Calculated properties

PBE predicts that monoclinic CoSb2 (space group P21/c) has a calculated density of 8.204 g/cc, an average nearest-neighbor distance of 2.538 Å, a lattice parameter along the a axis of 6.531 Å, a unit cell dimension b of 6.411 Å, a cell length c of 6.568 Å and a β angle of the conventional unit cell of 117.1 °. Experimentally, CoSb2 (P21/c) has a density of 8.37 g/cm³ (arsenopyrite, 298 K) and a = 6.508, b = 6.388, c = 6.543 Å (powder, on the paper's own axes).

Stillinger-Weber (force field) predicts that zinc-blende ZnS (space group F-43m) (at 6 GPa) has a volume per atom of 18.8 Å3/atom. Experiment gives ZnS (F-43m) at ambient pressure a volume of 20.51 Å³/atom (diffraction).